ordered Sn$_{0.5}$Ge$_{0.5}$Te in Cm, no. 8; SevenNet-0 (machine-learned potential); volume 31 Å^3/atom
ordered In$_{0.5}$Ga$_{0.5}$Al$_{2}$NAs$_{2}$ in Cm, no. 8; PET-OMat-S (machine-learned potential); volume 20 Å^3/atom
NbMoSi$_{4}$ in C2/m, no. 12, under an applied pressure of 1.5 GPa; SevenNet-l3i5 (machine-learned potential); volume 14 Å^3/atom
MgZn$_{6}$In in P$\bar{6}$m2, no. 187; r2SCAN; volume 17 Å^3/atom
CaAu$_{5}$ in F$\bar{4}$3m, no. 216; PET-MAD-S 1.6 (machine-learned potential); volume 20 Å^3/atom
TiPdGe in P$\bar{6}$2m, no. 189, biaxial ε$_{∥}$ = +3.6%, (0001) plane; SevenNet-0 (machine-learned potential); volume 16 Å^3/atom [expt.: unstrained TiPdGe (P-62m): volume = 15.52 Å³/atom (293 K, diffraction)]
KMgBiBr$_{6}$ in P312, no. 149; PET-OMat-S (machine-learned potential); volume 37 Å^3/atom
cinnabar (mercury sulfide) in P3$_{2}$21, no. 154; r²SCAN+rVV10; volume 24 Å^3/atom [expt.: volume = 23.55 Å³/atom (diffraction)]
Ca$_{2}$LaNi in P4mm, no. 99; PET-OMat-S (machine-learned potential); volume 31 Å^3/atom
ordered Na$_{0.5}$Li$_{0.5}$BeSb in P$\bar{3}$m1, no. 164, uniaxial [11$\bar{2}$0] strain of +3.6%; HSE06; volume 20 Å^3/atom
Mg$_{2}$Al$_{2}$S$_{3}$Te$_{2}$ in P$\bar{3}$m1, no. 164, under an applied pressure of 3 GPa; rVV10; volume 23 Å^3/atom
Bi$_{2}$Te$_{2}$O$_{7}$ in C2/m, no. 12; PET-MAD-S 1.6+D3(BJ) (machine-learned potential); volume 16 Å^3/atom
Au3Cu in P63/mmc; r²SCAN+rVV10; volume 16 Å^3/atom [expt.: Au3Cu (Pm-3m): volume = 17.07 Å³/atom (diffraction)]
Rb$_{2}$PbSe$_{2}$O$_{8}$ in R$\bar{3}$m, no. 166; r2SCAN; volume 16 Å^3/atom
RaBe$_{2}$AsP in Cmcm, no. 63; PET-MAD-S 1.6 (machine-learned potential); volume 20 Å^3/atom
IBr3 in P-1, at 3 GPa; LDA; volume 28 Å^3/atom